Crystal	Symmetry	Case	Functional	Result	observed
ordered Ta₀.₂₅Nb₀.₇₅N	Imm2	+2.4% biaxial strain in the (001) plane	DFT (PBEsol)	a-axis lattice constant 3.026 Å; lattice parameter b 11.30 Å; lattice constant c 5.042 Å; theoretical density 9.932 g cm⁻³; average nearest-neighbor distance ⟨dNN⟩ 2.198 Å; minimum first-shell coordination distance d_min of Nb 2.201 Å	-
As1 Au1 Li2 Te4	P4̄2m	-2.4% biaxial strain in the (110) plane	DFT (PBEsol)	a-axis lattice constant 6.197 Å; lattice constant c 6.078 Å; theoretical density 5.672 g cm⁻³; average nearest-neighbor distance ⟨dNN⟩ 2.654 Å; minimum first-shell coordination distance d_min of Au 2.669 Å; distance from Au to its farthest first-shell neighbor 2.689 Å	-
As1 Cu1 Mn2 Se4	Cm	+1% biaxial strain in the (001) plane	DFT (PBEsol)	a-axis lattice constant 14.03 Å; lattice parameter b 4.071 Å; lattice constant c 6.387 Å; theoretical density 5.163 g cm⁻³; average nearest-neighbor distance ⟨dNN⟩ 2.408 Å; minimum first-shell coordination distance d_min of Mn 2.412 Å	-
potarite (PdHg)	-	+1.5% biaxial strain in the (001) plane	DFT (PBE)	a-axis lattice constant 3.130 Å; lattice constant c 3.732 Å; theoretical density 13.94 g cm⁻³; average nearest-neighbor distance ⟨dNN⟩ 2.895 Å; minimum first-shell coordination distance d_min of Pd 2.895 Å; distance from Pd to its farthest first-shell neighbor 3.130 Å	unstrained PdHg (P4/mmm): a = 3.03, c = 3.692 Å (diffraction); unstrained PdHg (potarite, P4/mmm): density 15.03 g/cm³ (calculated from X-ray cell)
Bi4 Sn1 Te7	P3̄m1	+1.5% biaxial strain in the (0001) plane	rev-vdW-DF2	a-axis lattice constant 4.505 Å; lattice constant c 23.72 Å; theoretical density 7.359 g cm⁻³; average nearest-neighbor distance ⟨dNN⟩ 3.139 Å; minimum first-shell coordination distance d_min of Bi 3.102 Å; distance from Bi to its farthest first-shell neighbor 3.294 Å	unstrained Bi4 Sn1 Te7 (P-3m1): a = 4.404, c = 24.067 Å (powder X-ray diffraction)
Hf1 O8 Ti1 W2	Pmmm	-	r2SCAN meta-GGA	a-axis lattice constant 2.959 Å; lattice parameter b 6.705 Å; lattice constant c 6.914 Å; theoretical density 8.739 g cm⁻³; average nearest-neighbor distance ⟨dNN⟩ 2.003 Å; minimum first-shell coordination distance d_min of O 1.971 Å	-
Al1 B1 P1 Sb1	R3m	at 4 GPa	DFT (PBEsol)	a-axis lattice constant 3.120 Å; lattice constant c 23.98 Å; theoretical density 4.697 g cm⁻³; average nearest-neighbor distance ⟨dNN⟩ 2.142 Å	-
O3 Sc2	R3̄c	at 2 GPa	DFT (PBEsol)	a-axis lattice constant 5.308 Å; lattice constant c 14.08 Å; theoretical density 4.000 g cm⁻³; average nearest-neighbor distance ⟨dNN⟩ 2.053 Å; minimum first-shell coordination distance d_min of Sc 2.053 Å; distance from Sc to its farthest first-shell neighbor 2.180 Å	O3 Sc2 (Ia-3) at ambient pressure: density 3.9 g/cm³
Ba2 Hg1 O4 Zn1	P2	+3% biaxial strain in the (100) plane	DFT (PBE)	a-axis lattice constant 7.021 Å; lattice parameter b 6.218 Å; lattice constant c 10.79 Å; theoretical density 6.394 g cm⁻³; average nearest-neighbor distance ⟨dNN⟩ 2.174 Å; minimum first-shell coordination distance d_min of Ba 2.622 Å	-
N6 Nb4 Ta1 Zr1	P3m1	at 15 GPa	DFT (PBE)	a-axis lattice constant 3.102 Å; lattice constant c 15.12 Å; theoretical density 9.588 g cm⁻³; average nearest-neighbor distance ⟨dNN⟩ 2.179 Å; minimum first-shell coordination distance d_min of Zr 2.231 Å; distance from Zr to its farthest first-shell neighbor 2.252 Å	-
Co1 Fe1 Mn2	P4/mmm	-1% uniaxial strain along [001]	DFT (PBEsol)	a-axis lattice constant 2.798 Å; lattice constant c 5.537 Å; theoretical density 8.608 g cm⁻³; average nearest-neighbor distance ⟨dNN⟩ 2.409 Å; minimum first-shell coordination distance d_min of Fe 2.404 Å; distance from Fe to its farthest first-shell neighbor 2.404 Å	-
As2 S3	P1̄	-1.5% uniaxial strain along [100]	PBE+D3(BJ)	a-axis lattice constant 5.721 Å; lattice parameter b 8.621 Å; lattice constant c 9.975 Å; theoretical density 3.473 g cm⁻³; average nearest-neighbor distance ⟨dNN⟩ 2.281 Å; minimum first-shell coordination distance d_min of S 2.272 Å	As2 S3 (P-1): a = 5.758, b = 8.717, c = 10.268 Å (single crystal, single-crystal X-ray diffraction, on the paper's own axes); unstrained As2 S3 (orpiment, P21/c): density 3.49 g/cm³ (specific gravity)
ordered Mg₀.₅Zn₀.₅O	P3m1	+1.2% biaxial strain in the (0001) plane	DFT (PBE)	a-axis lattice constant 3.339 Å; lattice constant c 5.141 Å; theoretical density 4.070 g cm⁻³; average nearest-neighbor distance ⟨dNN⟩ 2.005 Å; minimum first-shell coordination distance d_min of Mg 1.997 Å; distance from Mg to its farthest first-shell neighbor 2.010 Å	-
WMoS3Se	P3m1	-	PBE+D3(BJ)	a-axis lattice constant 3.182 Å; lattice constant c 24.51 Å; theoretical density 7.029 g cm⁻³; average nearest-neighbor distance ⟨dNN⟩ 2.426 Å	-
Al1 As3 Ga2	Imm2	+2% biaxial strain in the (001) plane	DFT (PBEsol)	a-axis lattice constant 4.091 Å; lattice parameter b 12.27 Å; lattice constant c 5.557 Å; theoretical density 4.659 g cm⁻³; average nearest-neighbor distance ⟨dNN⟩ 2.469 Å; minimum first-shell coordination distance d_min of As 2.468 Å	-
Ag5 Ir5 Na1 Y1	Cmm2	at 3 GPa	DFT (PBEsol)	a-axis lattice constant 5.279 Å; lattice parameter b 9.278 Å; lattice constant c 8.764 Å; theoretical density 12.47 g cm⁻³; average nearest-neighbor distance ⟨dNN⟩ 2.629 Å; minimum first-shell coordination distance d_min of Na 2.768 Å	-
W2MoSi6	C222	+1.5% uniaxial strain along [100]	DFT (PBEsol)	a-axis lattice constant 4.645 Å; lattice parameter b 7.923 Å; lattice constant c 6.565 Å; theoretical density 8.690 g cm⁻³; average nearest-neighbor distance ⟨dNN⟩ 2.555 Å; minimum first-shell coordination distance d_min of Mo 2.564 Å	-
ordered MoS₀.₅Se₁.₅	P6̄m2	-1.5% biaxial strain in the (0001) plane	PBE+D3(BJ)	a-axis lattice constant 3.196 Å; lattice constant c 25.28 Å; theoretical density 6.844 g cm⁻³; average nearest-neighbor distance ⟨dNN⟩ 2.477 Å; minimum first-shell coordination distance d_min of Se 2.513 Å; distance from Se to its farthest first-shell neighbor 2.520 Å	-
N1 Si1 W1 Zr1	R3m	-	DFT-LDA	a-axis lattice constant 3.169 Å; lattice constant c 18.93 Å; theoretical density 9.594 g cm⁻³; average nearest-neighbor distance ⟨dNN⟩ 2.255 Å; minimum first-shell coordination distance d_min of Si 2.606 Å; distance from Si to its farthest first-shell neighbor 2.845 Å	-
lambda-Ta₂O₅	-	at 10 GPa	DFT (PBEsol)	a-axis lattice constant 6.135 Å; lattice parameter b 7.197 Å; lattice constant c 3.721 Å; theoretical density 8.933 g cm⁻³; average nearest-neighbor distance ⟨dNN⟩ 1.934 Å	Ta2O5 (phase not stated) at ambient pressure: density 8.02 g/cm³
Ge2 O8 Si1 Sn1	C2/m	+3% biaxial strain in the (001) plane	DFT-LDA	a-axis lattice constant 8.960 Å; lattice parameter b 5.998 Å; lattice constant c 4.300 Å; theoretical density 6.038 g cm⁻³; average nearest-neighbor distance ⟨dNN⟩ 1.850 Å; minimum first-shell coordination distance d_min of Sn 2.013 Å	-
LuHfCr7	R-3m	-	DFT (PBE)	a-axis lattice constant 5.023 Å; lattice constant c 35.81 Å	-
Hf2 Nb1 O8 Ti1	Pmmm	-2.4% biaxial strain in the (100) plane	DFT (PBEsol)	a-axis lattice constant 3.171 Å; lattice parameter b 6.551 Å; lattice constant c 6.581 Å; theoretical density 7.601 g cm⁻³; average nearest-neighbor distance ⟨dNN⟩ 1.993 Å; minimum first-shell coordination distance d_min of Hf 2.006 Å	-
MgSn2ZnO4	P4mm	-	r2SCAN+rVV10	a-axis lattice constant 3.845 Å; lattice constant c 7.804 Å; theoretical density 5.630 g cm⁻³; average nearest-neighbor distance ⟨dNN⟩ 2.050 Å	-
Si4 Ti1 V1 Zr2	Pmmm	at 5 GPa	DFT (PBE)	a-axis lattice constant 3.665 Å; lattice parameter b 4.459 Å; lattice constant c 7.525 Å; theoretical density 5.315 g cm⁻³; average nearest-neighbor distance ⟨dNN⟩ 2.576 Å; minimum first-shell coordination distance d_min of Ti 2.528 Å	-
Al2 La1 O6 Y1	I4̄2m	-1% biaxial strain in the (001) plane	DFT (PBE)	a-axis lattice constant 5.272 Å; lattice constant c 7.673 Å; theoretical density 5.882 g cm⁻³; average nearest-neighbor distance ⟨dNN⟩ 2.012 Å; minimum first-shell coordination distance d_min of O 1.907 Å; distance from O to its farthest first-shell neighbor 1.918 Å	-
Mo1 N2 Ti3	Imm2	-	r2SCAN meta-GGA	a-axis lattice constant 4.167 Å; lattice parameter b 4.178 Å; lattice constant c 8.596 Å; theoretical density 5.938 g cm⁻³; average nearest-neighbor distance ⟨dNN⟩ 2.026 Å; minimum first-shell coordination distance d_min of N 1.982 Å	-
Mo1 S2 Te2 W1	P6̄m2	-	rVV10	a-axis lattice constant 3.391 Å; lattice constant c 13.44 Å; theoretical density 7.435 g cm⁻³; average nearest-neighbor distance ⟨dNN⟩ 2.611 Å; minimum first-shell coordination distance d_min of Te 2.736 Å; distance from Te to its farthest first-shell neighbor 2.736 Å	-
PtPdTeSe3	Pc	+1% biaxial strain in the (001) plane	rev-vdW-DF2	a-axis lattice constant 7.564 Å; lattice parameter b 6.024 Å; lattice constant c 6.072 Å; theoretical density 7.995 g cm⁻³; average nearest-neighbor distance ⟨dNN⟩ 2.491 Å; minimum first-shell coordination distance d_min of Te 2.590 Å	-
Cr1 Cu1 Ga1 Ru1	P4mm	at 12 GPa	DFT (PBE)	a-axis lattice constant 3.013 Å; lattice constant c 5.631 Å; theoretical density 9.305 g cm⁻³; average nearest-neighbor distance ⟨dNN⟩ 2.519 Å; mean distance d_avg of the 10 nearest atoms from the Ru site 2.601 Å	-
MgHgZn2S4	P3m1	-	DFT (PBE)	a-axis lattice constant 3.976 Å; lattice constant c 13.15 Å; theoretical density 4.464 g cm⁻³; average nearest-neighbor distance ⟨dNN⟩ 2.411 Å	-
As7 Ga5 In2	Cm	Cm order with 48% unlike pairs	DFT (PBE)	a-axis lattice constant 13.79 Å; lattice parameter b 4.155 Å; lattice constant c 12.50 Å; theoretical density 5.138 g cm⁻³; average nearest-neighbor distance ⟨dNN⟩ 2.519 Å; lattice parameter β (conventional cell) 95.84 deg	-